Formula, Space group, Theory, Computed E_gap [eV], lab value
ZnMg3Se4, Pmn21, r2SCAN+rVV10, 2.96, -
FeMoTa6, I4/mmm, r2SCAN, 0.00, -
BaGa2GeSe6 (BGGSe), P1, HSE06, 2.88, "BaGa2GeSe6 (trigonal, R3): band gap 2.22 eV"
Bi3TaO8, Pc, HSE06, 2.40, -
ZnLaPO, R-3m, HSE06, 1.99, "ZnLaPO (phase not stated): optical gap 1.7 eV (direct allowed; weak absorption tail below 3 eV, assigned with bulk data and calculations, optical absorption)"
PaRb4O5, I4, TASK, 0.00, -
Cu2ZnGeSe2S2, C2, HSE06, 1.28, "Cu2ZnGeSe2S2 (alloy, I-4): band gap 1.69 eV (film, external quantum efficiency edge)"
Y2Ge2O7 (yttrium pyrogermanate), P-1, HSE06, 5.15, -